Compound & Symmetry & System & Functional & Remark & Result & experiment \\
\hline
low cristobalite (SiO$_2$) & - & - & HSE06 hybrid DFT & - & theoretical lowest direct band-gap energy E$_{dir}$ 7.421 eV & SiO2 (P42/mnm): optical gap 8.75 eV (single crystal, 290 K, optical absorption threshold) \\
La2ZnPtO6 & P21/c & (010) surface, 11.4 Å film & r2SCAN meta-GGA & - & theoretical lowest direct band-gap energy E$_{dir}$ 0.844 eV & - \\
rhombohedral GaInP$_2$ & R-3m, No. 166 & (11-20) slab, film 6.0 angstroms in thickness & r2SCAN meta-GGA & - & theoretical lowest direct band-gap energy E$_{dir}$ 0.336 eV & bulk Ga0.5In0.5P (alloy, F-43m): band gap 1.9 eV (298 K, direct, random alloy (disordered Ga/In)) \\
trigonal AlSiCN & P3m1, No. 156 & (11-20) slab, film 6.2 angstroms in thickness & r2SCAN meta-GGA & - & theoretical lowest direct band-gap energy E$_{dir}$ 2.782 eV & - \\
monoclinic Bi$_2$Sb$_4$Se$_3$Te$_6$ & Cm, No. 8 & isolated sheet, 2 ML & HSE06+D3(BJ) & - & theoretical lowest direct band-gap energy E$_{dir}$ 0.831 eV; harmonic mean of the directional hole effective masses 0.478 m_0 & - \\
FrCuO & Cmcm & - & HISS+SOC & - & theoretical lowest direct band-gap energy E$_{dir}$ 2.509 eV; harmonic mean of the directional hole effective masses 0.918 m_0 & - \\
orthorhombic Mg$_2$GeSiN$_4$ & Pmn2$_1$, No. 31 & (110) slab, film 8.4 angstroms in thickness & HSE06 hybrid DFT & - & theoretical lowest direct band-gap energy E$_{dir}$ 3.047 eV & - \\
Pb3Sn2S2Te3 & Cm & (010) surface, 6.5 Å film & HSE06 hybrid DFT & - & theoretical lowest direct band-gap energy E$_{dir}$ 0.887 eV & - \\
orthorhombic Al$_2$InP$_2$Sb & Imm2, No. 44 & (010) slab, film 12.4 angstroms in thickness & DFT (PBEsol) & doubtful: the gap is so narrow that the bands may be crossed or inverted & theoretical lowest direct band-gap energy E$_{dir}$ 0.463 eV & - \\
rhombohedral Sr$_2$TeBr$_2$ & R-3m, No. 166 & isolated sheet, 2 ML & HSEsol+SOC & doubtful: the result may owe much to the strain of another method's geometry & theoretical lowest direct band-gap energy E$_{dir}$ 3.755 eV & - \\
monoclinic Sb$_2$S$_3$ & P2$_1$/c, No. 14 & isolated sheet, 2 ML & HSE06+D3 & - & theoretical lowest direct band-gap energy E$_{dir}$ 2.742 eV & bulk Sb2S3 (Pnma): smallest direct gap 1.72 eV (single crystal, optical absorption) \\
tetragonal TaYO$_4$ & I4$_1$md, No. 109 & - & HSEsol & - & theoretical lowest direct band-gap energy E$_{dir}$ 5.055 eV & TaYO4 (C2/c): optical gap 5.0 eV (single crystal, absorption edge from Tauc plots of polarized transmittance) \\
orthorhombic MgCaGe & Pnma, No. 62 & (100) slab, film 18.5 angstroms in thickness & HSE03+SOC & - & theoretical lowest direct band-gap energy E$_{dir}$ 0.450 eV & - \\
orthorhombic InI$_2$ & Pnna, No. 52 & (001) slab, film 11.0 angstroms in thickness & r2SCAN meta-GGA & - & theoretical lowest direct band-gap energy E$_{dir}$ 2.369 eV & - \\
trigonal Ca$_2$SrO$_3$ & P-3m1, No. 164 & (10-10) slab, film 12.0 angstroms in thickness & HLE17 & - & theoretical lowest direct band-gap energy E$_{dir}$ 1.379 eV & - \\
trigonal Sn$_2$BaTe$_3$ & P-3m1, No. 164 & (10-10) slab, film 15.9 angstroms in thickness & DFT (PBEsol) & - & theoretical lowest direct band-gap energy E$_{dir}$ 0.638 eV & - \\
Rb2PdN2O4Cl2 & Cmce & (100) surface, 7.6 Å film & DFT (PBEsol) & - & theoretical lowest direct band-gap energy E$_{dir}$ 1.915 eV & - \\
monoclinic PtLa$_2$MgO$_6$ & P2$_1$/c, No. 14 & (010) slab, film 8.5 angstroms in thickness & r2SCAN meta-GGA & - & theoretical lowest direct band-gap energy E$_{dir}$ 0.733 eV & - \\
monoclinic GaAgSTe & Cc, No. 9 & (010) slab, film 12.7 angstroms in thickness & mBEEF & - & theoretical lowest direct band-gap energy E$_{dir}$ 1.616 eV & - \\
orthorhombic CdMgS$_2$ & Pmc2$_1$, No. 26 & (010) slab, film 21.1 angstroms in thickness & BEEF-vdW & - & theoretical lowest direct band-gap energy E$_{dir}$ 2.336 eV & - \\
cubic RaPo & Fm-3m, No. 225 & - & r2SCAN+SOC & - & theoretical lowest direct band-gap energy E$_{dir}$ 1.409 eV & - \\
tetragonal HgAg$_2$SiSe$_4$ & I-42m, No. 121 & (100) slab, film 14.6 angstroms in thickness & WC & - & theoretical lowest direct band-gap energy E$_{dir}$ 0.438 eV & - \\
monoclinic RbO$_3$ & P2$_1$/c, No. 14 & (010) slab, film 11.3 angstroms in thickness & HSE06 hybrid DFT & - & theoretical lowest direct band-gap energy E$_{dir}$ 0.584 eV & - \\
Cs3Rb2I5 & - & (100) film, about 8 Å thick ({211} on the underlying cubic axes), with Na for the outermost Cs & DFT (PBEsol) & - & theoretical lowest direct band-gap energy E$_{dir}$ 3.774 eV & - \\